BiSbAsPO₁₀ (space group P1) by MACE-MPA-0 (machine-learned potential) -> shear modulus (Hill average) 32.82 GPa, Young's modulus (Hill average) 82.95 GPa, highest zone-centre vibration of the computed cell 941.2 cm⁻¹, energy of mixing from BiSbAs2O10 and BiSbP2O10 in the P-1 structure 1.287 meV/atom
BaZn2Ga2 (space group P4/nmm) by PET-OMat-S (machine-learned potential) -> shear modulus (Hill average) 25.04 GPa, Young's modulus (Hill average) 62.88 GPa, elastic constant C11 78.83 GPa, elastic constant C12 16.96 GPa, elastic constant C13 31.36 GPa, elastic constant C33 69.29 GPa
GeAs₃ (space group Im-3m) by MACE-MPA-0 (machine-learned potential) -> shear modulus (Hill average) 44.34 GPa, Young's modulus (Hill average) 111.8 GPa
LaNiBP (space group P4/nmm) by MACE-MPA-0 (machine-learned potential) -> shear modulus (Hill average) 38.02 GPa, Young's modulus (Hill average) 101.2 GPa, elastic constant C11 171.1 GPa, elastic constant C12 76.64 GPa, elastic constant C13 63.71 GPa, elastic constant C33 151.0 GPa
sodium cuprate(III) (NaCuO₂) (space group C2/m) by SevenNet-l3i5 (machine-learned potential) -> shear modulus (Hill average) 27.96 GPa, Young's modulus (Hill average) 73.23 GPa, Poisson's ratio (Hill average) 0.309, longitudinal speed of sound in a polycrystal 4.987 km/s, transverse speed of sound in a polycrystal 2.620 km/s, elastic Debye temperature 380.2 K
cubic barium metastannate by PET-OMAD-S+D3(BJ) (machine-learned potential) -> shear modulus (Hill average) 100.7 GPa, Young's modulus (Hill average) 249.3 GPa, elastic constant C11 299.6 GPa, elastic constant C12 87.57 GPa, elastic constant C44 97.35 GPa, Poisson's ratio (Hill average) 0.237 [observed: shear modulus 99.9 GPa (ceramic, 298 K, 95% dense), Young's modulus 244 GPa (ceramic, 298 K, 95% dense), Poisson's ratio 0.221 (polycrystal, 95% dense, ultrasonic pulse-echo)]
Fe₃Pt₆Ni₂Ag (space group C2/m) by MACE-MPA-0 (machine-learned potential) -> shear modulus (Hill average) 83.64 GPa, Young's modulus (Hill average) 221.8 GPa, highest zone-centre vibration of the computed cell 230.8 cm⁻¹, energy of mixing from FePt2Ni and FePt2Ag in the P4/mmm structure 13.83 meV/atom, Poisson's ratio (Hill average) 0.326, longitudinal speed of sound in a polycrystal 4.628 km/s
ScInGa₂O₆ (space group R3) by GGA-PBEsol -> shear modulus (Hill average) 78.51 GPa, Young's modulus (Hill average) 207.6 GPa, elastic constant C11 328.0 GPa, elastic constant C12 164.2 GPa, elastic constant C13 124.5 GPa, elastic constant C33 283.7 GPa
AlIn₃PAs₂Sb (space group Amm2) by PET-OMat-S (machine-learned potential) -> shear modulus (Hill average) 16.18 GPa, Young's modulus (Hill average) 44.22 GPa, highest zone-centre vibration of the computed cell 246.8 cm⁻¹, energy of mixing from In4PAs2Sb and Al4PAs2Sb in the Cmmm structure 11.69 meV/atom, Poisson's ratio (Hill average) 0.367, longitudinal speed of sound in a polycrystal 3.579 km/s
MnCoCuAl (space group P4mm) by SevenNet-l3i5 (machine-learned potential) (remark: not the ground state) -> shear modulus (Hill average) 55.93 GPa, Young's modulus (Hill average) 147.2 GPa, elastic constant C11 196.1 GPa, elastic constant C12 161.2 GPa, elastic constant C13 100.8 GPa, elastic constant C33 140.3 GPa
Ga₅P₂As₃ (space group Cm) by MACE-MPA-0 (machine-learned potential) -> shear modulus (Hill average) 39.04 GPa, Young's modulus (Hill average) 99.33 GPa
EuGeN2 (space group P3m1) by PET-OMat-S (machine-learned potential) -> shear modulus (Hill average) 12.89 GPa, Young's modulus (Hill average) 36.77 GPa, elastic constant C11 98.58 GPa, elastic constant C12 57.24 GPa, elastic constant C13 82.38 GPa, elastic constant C33 150.4 GPa
GaIn₄Sb₅ (space group Imm2) by PET-OMAD-S (machine-learned potential) -> shear modulus (Hill average) 20.40 GPa, Young's modulus (Hill average) 52.54 GPa, highest zone-centre vibration of the computed cell 197.7 cm⁻¹, Poisson's ratio (Hill average) 0.288, Vickers hardness (empirical estimate) 3.080 GPa, longitudinal speed of sound in a polycrystal 3.475 km/s
In₄SbP₃ (space group P-43m) by LDA (remark: doubtful) -> shear modulus (Hill average) 25.03 GPa, Young's modulus (Hill average) 66.29 GPa, highest zone-centre vibration of the computed cell 302.9 cm⁻¹, Poisson's ratio (Hill average) 0.324, Vickers hardness (empirical estimate) 3.780 GPa, longitudinal speed of sound in a polycrystal 4.299 km/s
Fe₂CoPd (space group P4/mmm) by SevenNet-0 (machine-learned potential) -> shear modulus (Hill average) 44.46 GPa, Young's modulus (Hill average) 120.7 GPa, elastic constant C11 232.4 GPa, elastic constant C12 88.32 GPa, elastic constant C13 126.6 GPa, elastic constant C33 144.3 GPa
copper indium ditelluride (CuInTe₂) (space group I-42d) by GGA-PBEsol -> shear modulus (Hill average) 20.71 GPa, Young's modulus (Hill average) 54.66 GPa, elastic constant C11 68.11 GPa, elastic constant C12 42.80 GPa, elastic constant C13 41.47 GPa, elastic constant C33 67.18 GPa [observed: Young's modulus 64 GPa (chalcopyrite, ultrasound)]